First-principles data

Within rev-vdW-DF2, β-HfB₂O₅ is found to have an atomic volume of 8.6 Å^3/atom. Within LDA, Laves phase Bi₂Cs is found to have an enthalpy of formation of -0.39 eV/atom. In₂Li₂GeS₆ (#9) was studied in r2SCAN+D4, where its lattice parameter a equals 12.229 angstrom, its cell parameter along the b axis equals 7.093 angstrom, its c lattice constant equals 12.183 angstrom and its lattice parameter β equals 110.23 °. In experiments on it, a = 12.165, b = 7.084, c = 12.131 Å (single crystal, 296 K, single-crystal diffraction, on the paper's own axes). Within r2SCAN+rVV10, Sc₅Si₃ (#193) is found to have an enthalpy of formation of -0.83 eV/atom. Experiment gives it a formation enthalpy of -719.1 kJ/mol (solute-solvent drop calorimetry at 1473 K). Within optB88-vdW, Magnéli phase W₁₀O₂₉ is found to have an atomic volume of 14.1 Å^3/atom. As measured, W10O29 (P2/m) has a volume of 13.67 Å³/atom (diffraction). Gd₅Si₃ (#193) was studied in revPBE, where its atomic volume equals 26.1 Å^3/atom. Experiment gives it a volume of 25.19 Å³/atom (diffraction). Within r2SCANh, cementite (iron carbide) is found to have an atomic volume of 10.0 Å^3/atom. In experiments on Fe3C (Pnma), the volume is 9.67 Å³/atom (100 K, diffraction). EuTiO3 (Pm-3m) was studied in HSE06+D3, where its high-frequency dielectric constant ε_∞ equals 7.18. In experiments on it, the electronic permittivity is 5.88 (perovskite, ceramic, 300 K, infrared reflectivity above phonon frequencies). delta-molybdenum mononitride (#186) was studied in LAK, where its magnetic moment per atom equals 0.00 Bohr magnetons per atom. benitoite-type TiBaSi₃O₉ was studied in SCAN, where its isotropic shear modulus equals 63.8 GPa, its isotropic Young's modulus equals 162 GPa, its ν (polycrystalline) equals 0.268, its elastic stiffness c11 equals 192 GPa, its elastic stiffness c12 equals 62.1 GPa and its elastic stiffness c13 equals 80.6 GPa. Within HSE06, corrected for spin-orbit coupling, Ba₆SbB₃S₁₂ (#14) is found to have a computed E_g^dir of 3.41 eV. Within HSE06, scheelite strontium tungstate (#88) is found to have an atomic volume of 14.8 Å^3/atom. Within rVV10, zircon-type holmium orthovanadate is found to have an isotropic shear modulus of 51.4 GPa, an isotropic Young's modulus of 137 GPa, a ν (polycrystalline) of 0.335, an elastic stiffness c11 of 255 GPa, an elastic stiffness c12 of 50.0 GPa and an elastic stiffness c13 of 85.7 GPa. Experiment gives HoVO4 (I41/amd) a C11 of 246.4 GPa. Within r2SCAN+D3, Cr5Ge3 (I4/mcm) is found to have an enthalpy of formation of -0.03 eV/atom. Within r2SCAN+rVV10, Mg₂EuSb₂ (#164) is found to have a computed E_g^dir of 0.25 eV. Within r2SCAN+D4, Ca5(BO3)3F (Cm) is found to have a lattice parameter a of 8.102 angstrom, a cell parameter along the b axis of 15.997 angstrom, a c lattice constant of 3.525 angstrom and a lattice parameter β of 100.77 °. Measurements on it find a = 8.129, b = 16.051, c = 3.539 Å (diffraction structure determination, on the paper's own axes). Within HSE06+D3, Al₂Co₃Si₃O₁₂ (#230) (remark: D3 may have made this false) is found to have an atomic volume of 9.2 Å^3/atom. In experiments on it, the volume is 9.41 Å³/atom (diffraction). Within r2SCAN+rVV10, orthorhombic platinum monogermanide is found to have a lattice parameter a of 5.748 angstrom, a cell parameter along the b axis of 3.700 angstrom and a c lattice constant of 6.101 angstrom. In experiments on it, a = 5.732, b = 3.701, c = 6.088 Å (diffraction, on the paper's own axes). B2 PtSc was studied in PBE, where its enthalpy of formation equals -1.22 eV/atom. In the lab, PtSc (Pm-3m) shows a formation enthalpy of -209.6 kJ/mol. Within revPBE, Co₂Na₇O₆ (#15) is found to have an enthalpy of formation of -1.17 eV/atom. Within r2SCAN+rVV10, cubic aluminum arsenide is found to have a static dielectric constant of 10.2. Experimentally, it has a static permittivity of 10.06 (300 K, derived from the measured refractive index). Ag₂WO₄ (silver tungstate) (#34) was studied in PET-OMAD, harmonic, on a structure that the potential relaxed and DFT didn't (remark: without LO-TO splitting), where its highest Γ-point phonon frequency equals 863 cm^-1. In the lab, Ag2WO4 (Fd-3m) shows a highest zone-centre phonon of 912 cm⁻¹ (powder, micro-Raman). cubic indium arsenide (#216) was studied in r2SCAN0, where its bulk modulus K equals 64 GPa. Experiment gives it a bulk modulus of 58 GPa (300 K). Within B3LYP, Cr₂K₃P₃S₁₂ (#14) (remark: it relaxed far from the starting structure) is found to have a lattice parameter a of 10.236 angstrom, a cell parameter along the b axis of 13.065 angstrom, a c lattice constant of 19.833 angstrom and a lattice parameter β of 113.21 °.